compound; system; measured; functional; result
SSeV; two-dimensional structure; -; WC; net magnetization 0.16 Bohr magnetons per atom
2H-Se2W; (0001)-plane biaxial strain: -1.6%; unstrained Se2W (P63/mmc): volume = 20.26 Å³/atom (diffraction); LDA; V/N 19.0 Å^3/atom